DFT results

[HSE] ScZr4TiPb4 in P4/m: second-order elastic constant C33 = 148.8 GPa, second-order elastic constant C44 = 69.51 GPa, Poisson's ratio (Voigt–Reuss–Hill average) = 0.277, longitudinal sound speed in the polycrystalline material = 4.316 km/s, aggregate shear-wave velocity VS = 2.399 km/s, θD from the mean sound velocity = 278.6 K
[MS2] tetragonal MgC2 in P42/mnm, No. 136, +0.8% biaxial strain in the (001) plane: onset energy of strong light absorption (abs. coeff. 10/μm) = 4.776 eV, R(589 nm) = 13.87 %, refractive index n (λ = 589 nm) = 2.187, extinction coefficient k at 589 nm = 0.000, refractive index n (λ = 193 nm) = 2.399, extinction coefficient k at 193 nm = 1.986
[vdW-DF2] rhombohedral graphite (C) in R-3m: atomic volume = 9 A^3/atom [expt.: volume = 8.74 Å³/atom (diffraction)]
[r²SCAN] tetragonal Mg4Au4Pt in I4/mmm, No. 139: atomic volume = 17 A^3/atom
[B3LYP] CuTlS2 in P-4m2: atomic volume = 24 A^3/atom [expt.: CuTlS2 (I-42d): volume = 21.87 Å³/atom (diffraction)]
[SCAN] TiCu3 in Pm-3m (remark: doubtful: the cell isn't fully relaxed): electronic DOS in a window of about ±0.2 eV centered on the Fermi energy = 1.188 states/eV per atom, mean Fermi speed = 2.735 10⁵ m/s, DOS spin polarization near EF = 42.60 %, largest single-site spin moment (m_max) = 0.915 μB
[r²SCAN] trigonal ordered In0.25Al0.75P0.25As0.75 in P3m1, No. 156: calculated energy gap = 1.4 eV
[r²SCAN] pyrochlore Sn2Lu2O7, at 4 GPa: atomic volume = 12 A^3/atom
[r²SCAN] HfPdCu in I4mm: lattice parameter a = 3.379 Å, unit cell dimension c = 8.359 Å, ρ_calc = 12.13 g cm⁻³, average nearest-neighbor distance = 2.763 Å, distance from hafnium to the closest atom in its first coordination shell = 2.767 Å, distance from hafnium to the furthest atom in its first coordination sphere = 2.784 Å
[LC-ωPBE] rhombohedral Rh3CoSb4S4 in R3, No. 146: calculated energy gap = 5.8 eV
[r2SCAN+rVV10] SnGeSTe in Pm, -1.5% uniaxial strain along [010]: lattice parameter a = 4.750 Å, lattice parameter b = 3.964 Å, unit cell dimension c = 11.24 Å, ρ_calc = 5.507 g cm⁻³, average nearest-neighbor distance = 2.629 Å, distance from tellurium to the closest atom in its first coordination shell = 2.729 Å
[mBEEF] trigonal Co2TiAs2 in P-3m1, No. 164, +1.5% uniaxial strain along [1-100], other dimensions held: calculated energy gap = 0.0 eV
[r²SCAN] monoclinic CoCuP2O7 in C2, No. 5, at 8 GPa (remark: doubtful: the run may have ended in a false, metastable or unconverged electronic or spin state): net magnetization = 0.3 Bohr magnetons per atom
[revTPSS] B2 AlIr, at 8 GPa: electronic DOS in a window of about ±0.2 eV centered on the Fermi energy = 0.249 states/eV per atom, mean Fermi speed = 4.708 10⁵ m/s
[GW (G₀W₀@HSE06)] KAg3ZnC6N6 in P312, on the lattice of KAg3CdC6N6: calculated energy gap = 5.5 eV
[PET-MAD-S 1.6 (machine-learned potential)] α-WO3 in P4/nmm, No. 129: atomic volume = 14 A^3/atom [expt.: volume = 13.83 Å³/atom (diffraction)]
[LDA] α-WB: electronic DOS in a window of about ±0.2 eV centered on the Fermi energy = 0.300 states/eV per atom
[LDA] trigonal VW3S7Te in P3m1, No. 156, no spin (remark: doubtful: it includes the strain energy of another functional's geometry): energy relative to the ferromagnetically initialized configuration = 25.55 meV per V atom
[GGA-PBEsol] trigonal B3P2As in P3m1, No. 156: harmonic mean of the directional hole effective masses = 0.264 mₑ
[r²SCAN] tetragonal CoW8 in I4/mmm, No. 139, on the lattice of V8Co: net magnetization = 0.3 Bohr magnetons per atom
[SevenNet-l3i5 (machine-learned potential)] orthorhombic CuY2Ge6 in Amm2, No. 38: atomic volume = 20 A^3/atom
[r²SCAN] tetragonal Bi2Ba5OTe in P4/mmm, No. 123: harmonic mean of the directional hole effective masses = 0.232 mₑ, G_Hill = 19.39 GPa, E_VRH = 48.63 GPa, second-order elastic constant C11 = 64.68 GPa, second-order elastic constant C12 = 19.69 GPa
[BEEF-vdW] rhombohedral ZnNi2PdY4 in R-3m, No. 166: E_form = -0.5 eV atom⁻¹
[LDA] tetragonal Al4Ag2CoTa in P4/mmm, No. 123: electronic DOS in a window of about ±0.2 eV centered on the Fermi energy = 0.670 states/eV per atom, DOS spin polarization near EF = -24.38 %, largest single-site spin moment (m_max) = 0.812 μB